{"formula": "monoclinic Ti₅SnP₆", "sg": "C2/m", "xc": "PBE", "density [g cm⁻³]": 4.527, "average nearest-neighbor distance ⟨dNN⟩ [Å]": 2.508, "unit cell dimension a [Å]": 18.71, "b-axis length [Å]": 3.550, "lattice constant c [Å]": 6.384, "lattice parameter β (conventional cell) [degrees]": 109.8}
{"formula": "monoclinic ZrPtS₄", "sg": "P2/m", "xc": "PBE+D3(BJ)", "density [g cm⁻³]": 5.829, "average nearest-neighbor distance ⟨dNN⟩ [Å]": 2.449, "unit cell dimension a [Å]": 5.625, "b-axis length [Å]": 3.609, "lattice constant c [Å]": 5.825, "lattice parameter β (conventional cell) [degrees]": 92.91}
{"formula": "monoclinic lithium metatitanate", "sg": "C2/c", "xc": "PBEsol", "density [g cm⁻³]": 3.560, "average nearest-neighbor distance ⟨dNN⟩ [Å]": 1.981, "unit cell dimension a [Å]": 5.136, "b-axis length [Å]": 8.558, "lattice constant c [Å]": 5.020, "lattice parameter β (conventional cell) [degrees]": 111.9, "experimental value": "Li2TiO3 (β, C2/c): density = 3.411 g/cm³ (ceramic, biphasic sample, nominal 90 mol% Li2TiO3 in Li4SiO4, XRD Rietveld refinement)"}
{"formula": "rhombohedral zinc silicon nitride", "sg": "R3m", "xc": "LDA", "density [g cm⁻³]": 4.932, "average nearest-neighbor distance ⟨dNN⟩ [Å]": 1.769, "unit cell dimension a [Å]": 3.039, "lattice constant c [Å]": 15.34, "mean distance d_avg of the 4 nearest atoms from the Si site [Å]": 1.810}
{"formula": "tetragonal GeYSbS₄", "sg": "I4̄m2", "xc": "PBE", "density [g cm⁻³]": 4.157, "average nearest-neighbor distance ⟨dNN⟩ [Å]": 2.719, "unit cell dimension a [Å]": 5.494, "lattice constant c [Å]": 10.89, "mean distance d_avg of the 6 nearest atoms from the Y site [Å]": 2.738}
{"formula": "trigonal PbSiGe₂", "sg": "P3m1", "xc": "PBEsol", "density [g cm⁻³]": 6.063, "average nearest-neighbor distance ⟨dNN⟩ [Å]": 2.495, "unit cell dimension a [Å]": 4.172, "lattice constant c [Å]": 6.916, "mean distance d_avg of the 4 nearest atoms from the Pb site [Å]": 2.638}
{"formula": "rhombohedral Cu₅S₄Se", "sg": "R3m", "xc": "PBE", "density [g cm⁻³]": 4.752, "average nearest-neighbor distance ⟨dNN⟩ [Å]": 2.264, "unit cell dimension a [Å]": 3.696, "lattice constant c [Å]": 46.51, "mean distance d_avg of the 4 nearest atoms from the Cu site [Å]": 2.287}
{"formula": "rhombohedral Cd₂SSe", "sg": "R3̄m", "xc": "PBEsol", "density [g cm⁻³]": 6.613, "average nearest-neighbor distance ⟨dNN⟩ [Å]": 2.745, "unit cell dimension a [Å]": 3.904, "lattice constant c [Å]": 19.17, "mean distance d_avg of the 6 nearest atoms from the Cd site [Å]": 2.763}
{"formula": "B1 lithium chloride", "xc": "PBEsol", "density [g cm⁻³]": 2.173, "average nearest-neighbor distance ⟨dNN⟩ [Å]": 2.530, "unit cell dimension a [Å]": 5.060, "mean distance d_avg of the 6 nearest atoms from the Cl site [Å]": 2.530, "experimental value": "density = 2.07 g/cm³ (cubic, 298 K), a = 5.13 Å (cF8)"}
{"formula": "orthorhombic TaZrTi₂Si₄", "sg": "Pmmm", "xc": "PBEsol", "density [g cm⁻³]": 6.479, "average nearest-neighbor distance ⟨dNN⟩ [Å]": 2.594, "unit cell dimension a [Å]": 3.642, "b-axis length [Å]": 4.478, "lattice constant c [Å]": 7.549, "mean distance d_avg of the 12 nearest atoms from the Ta site [Å]": 2.849}
{"formula": "rhombohedral PbB₂SiO₆", "sg": "R3̄", "xc": "PBEsol", "density [g cm⁻³]": 5.652, "average nearest-neighbor distance ⟨dNN⟩ [Å]": 1.538, "unit cell dimension a [Å]": 4.705, "lattice constant c [Å]": 16.22, "mean distance d_avg of the 6 nearest atoms from the Si site [Å]": 1.789}
{"formula": "monoclinic Si₅GeP₈", "sg": "Cc", "xc": "r²SCAN", "density [g cm⁻³]": 2.646, "average nearest-neighbor distance ⟨dNN⟩ [Å]": 2.235, "unit cell dimension a [Å]": 9.703, "b-axis length [Å]": 16.84, "lattice constant c [Å]": 7.078, "lattice parameter β (conventional cell) [degrees]": 90.46}
{"formula": "ferroelectric orthorhombic zirconia", "xc": "PBE", "density [g cm⁻³]": 5.880, "average nearest-neighbor distance ⟨dNN⟩ [Å]": 2.076, "unit cell dimension a [Å]": 5.324, "b-axis length [Å]": 5.098, "lattice constant c [Å]": 5.128, "mean distance d_avg of the 7 nearest atoms from the Zr site [Å]": 2.179, "experimental value": "a = 5.26, b = 5.068, c = 5.077 Å (diffraction, on the paper's own axes); ZrO2 (baddeleyite, P21/c): density = 5.89 g/cm³"}
{"formula": "MnO2", "sg": "Pnnm", "xc": "PBE+D3(BJ)", "remark": "not the ground state", "density [g cm⁻³]": 5.143, "average nearest-neighbor distance ⟨dNN⟩ [Å]": 1.889, "unit cell dimension a [Å]": 4.337, "b-axis length [Å]": 4.514, "lattice constant c [Å]": 2.868, "shortest Mn–X distance (X any atom) [Å]": 1.889, "experimental value": "MnO2 (pyrolusite, P42/mnm): density = 5 g/cm³"}
{"formula": "rhombohedral bismuth", "sg": "R3̄m", "xc": "PBE", "density [g cm⁻³]": 9.461, "average nearest-neighbor distance ⟨dNN⟩ [Å]": 3.105, "unit cell dimension a [Å]": 4.583, "lattice constant c [Å]": 12.10, "shortest Bi–X distance (X any atom) [Å]": 3.105, "experimental value": "density = 9.8 g/cm³ (native bismuth), a = 4.546, c = 11.86 Å (hex)"}
{"formula": "rhombohedral silver bismuth sulfide", "sg": "R3̄m", "case": "P3̄m1 before relaxation", "xc": "PBEsol", "density [g cm⁻³]": 7.450, "average nearest-neighbor distance ⟨dNN⟩ [Å]": 2.744, "unit cell dimension a [Å]": 3.989, "lattice constant c [Å]": 18.48, "shortest Bi–X distance (X any atom) [Å]": 2.827, "experimental value": "a = 4.07, c = 19.06 Å (β, matildite); AgBiS2 (room-temperature phase, hexagonal, P-3m1): density = 6.94 g/cm³ (298 K, X-ray)"}
{"formula": "trigonal B₂AlP₂As", "sg": "P3m1", "xc": "PBE", "density [g cm⁻³]": 3.342, "average nearest-neighbor distance ⟨dNN⟩ [Å]": 2.044, "unit cell dimension a [Å]": 3.484, "lattice constant c [Å]": 8.768, "mean distance d_avg of the 4 nearest atoms from the B site [Å]": 2.080}
{"formula": "tetragonal TaMoIr₂", "sg": "P4/mmm", "xc": "PBEsol", "density [g cm⁻³]": 18.21, "average nearest-neighbor distance ⟨dNN⟩ [Å]": 2.743, "unit cell dimension a [Å]": 2.788, "lattice constant c [Å]": 7.760, "mean distance d_avg of the 12 nearest atoms from the Mo site [Å]": 2.748}
{"formula": "wurtzite boron phosphide", "xc": "PBEsol", "density [g cm⁻³]": 3.005, "average nearest-neighbor distance ⟨dNN⟩ [Å]": 1.952, "unit cell dimension a [Å]": 3.180, "lattice constant c [Å]": 5.275, "mean distance d_avg of the 4 nearest atoms from the B site [Å]": 1.957, "experimental value": "BP (cubic, F-43m): density = 2.97 g/cm³"}
{"formula": "monoclinic CoFeTiO₅", "sg": "Cm", "xc": "PBEsol", "density [g cm⁻³]": 5.032, "average nearest-neighbor distance ⟨dNN⟩ [Å]": 1.865, "unit cell dimension a [Å]": 9.293, "b-axis length [Å]": 3.690, "lattice constant c [Å]": 9.340, "lattice parameter β (conventional cell) [degrees]": 90.02}
{"formula": "rhombohedral CoCu", "sg": "R3̄m", "case": "under 10 GPa pressure", "xc": "PBEsol", "density [g cm⁻³]": 9.800, "average nearest-neighbor distance ⟨dNN⟩ [Å]": 2.425, "shortest Cu–X distance (X any atom) [Å]": 2.425}
{"formula": "cubic silver", "sg": "Im3̄m", "xc": "PBE", "density [g cm⁻³]": 9.939, "average nearest-neighbor distance ⟨dNN⟩ [Å]": 2.861, "unit cell dimension a [Å]": 3.303, "mean distance d_avg of the 8 nearest atoms from the Ag site [Å]": 2.861, "experimental value": "Ag (cubic close-packed, Fm-3m): density = 10.5 g/cm³"}
{"formula": "TiNb4C2N3", "sg": "R3m", "xc": "PBEsol", "density [g cm⁻³]": 7.678, "average nearest-neighbor distance ⟨dNN⟩ [Å]": 2.172, "unit cell dimension a [Å]": 3.086, "lattice constant c [Å]": 38.19, "mean distance d_avg of the 6 nearest atoms from the Ti site [Å]": 2.157}
{"formula": "tetragonal Cd₇Si", "sg": "P4/mmm", "xc": "PBEsol", "density [g cm⁻³]": 8.261}
{"formula": "monoclinic TaNbGe₄", "sg": "P2", "xc": "PBEsol", "density [g cm⁻³]": 9.859, "average nearest-neighbor distance ⟨dNN⟩ [Å]": 2.655, "unit cell dimension a [Å]": 4.942, "b-axis length [Å]": 8.554, "lattice constant c [Å]": 6.746, "lattice parameter β (conventional cell) [degrees]": 90.00}
{"formula": "AgAlW2O8", "sg": "C2/c", "xc": "PBEsol", "density [g cm⁻³]": 7.832, "average nearest-neighbor distance ⟨dNN⟩ [Å]": 1.882, "unit cell dimension a [Å]": 9.333, "b-axis length [Å]": 11.49, "lattice constant c [Å]": 4.987, "lattice parameter β (conventional cell) [degrees]": 90.92}
{"formula": "orthorhombic Hg₂SSe", "sg": "Amm2", "xc": "rev-vdW-DF2", "density [g cm⁻³]": 8.976, "average nearest-neighbor distance ⟨dNN⟩ [Å]": 2.695, "unit cell dimension a [Å]": 3.829, "b-axis length [Å]": 3.753, "lattice constant c [Å]": 13.19, "mean distance d_avg of the 5 nearest atoms from the Hg site [Å]": 2.801}
{"formula": "NiPd", "sg": "R-3m", "xc": "PBE", "density [g cm⁻³]": 10.27, "average nearest-neighbor distance ⟨dNN⟩ [Å]": 2.629, "unit cell dimension a [Å]": 2.698, "lattice constant c [Å]": 12.71, "mean distance d_avg of the 12 nearest atoms from the Ni site [Å]": 2.664}
{"formula": "orthorhombic Fe₉NiSn₂", "sg": "Cmmm", "xc": "PBEsol", "density [g cm⁻³]": 8.877, "average nearest-neighbor distance ⟨dNN⟩ [Å]": 2.538, "unit cell dimension a [Å]": 5.268, "b-axis length [Å]": 15.83, "lattice constant c [Å]": 3.583, "mean distance d_avg of the 12 nearest atoms from the Ni site [Å]": 2.538}
{"formula": "B2 AlPt", "sg": "Pm-3m", "xc": "PBE", "density [g cm⁻³]": 12.52, "average nearest-neighbor distance ⟨dNN⟩ [Å]": 2.675, "unit cell dimension a [Å]": 3.088, "mean distance d_avg of the 8 nearest atoms from the Pt site [Å]": 2.675, "experimental value": "AlPt (P213): density = 12.8 g/cm³ (X-ray)"}
{"formula": "trigonal Li₂RhGaO₄", "sg": "P3̄m1", "xc": "PBEsol", "density [g cm⁻³]": 4.623, "average nearest-neighbor distance ⟨dNN⟩ [Å]": 1.830, "unit cell dimension a [Å]": 3.061, "lattice constant c [Å]": 11.09, "mean distance d_avg of the 6 nearest atoms from the Ga site [Å]": 2.034}
{"formula": "Sn2ZrTiO6", "sg": "Amm2", "xc": "PBE", "density [g cm⁻³]": 5.389, "average nearest-neighbor distance ⟨dNN⟩ [Å]": 2.000, "unit cell dimension a [Å]": 3.934, "b-axis length [Å]": 7.882, "lattice constant c [Å]": 9.390, "mean distance d_avg of the 12 nearest atoms from the Sn site [Å]": 2.918}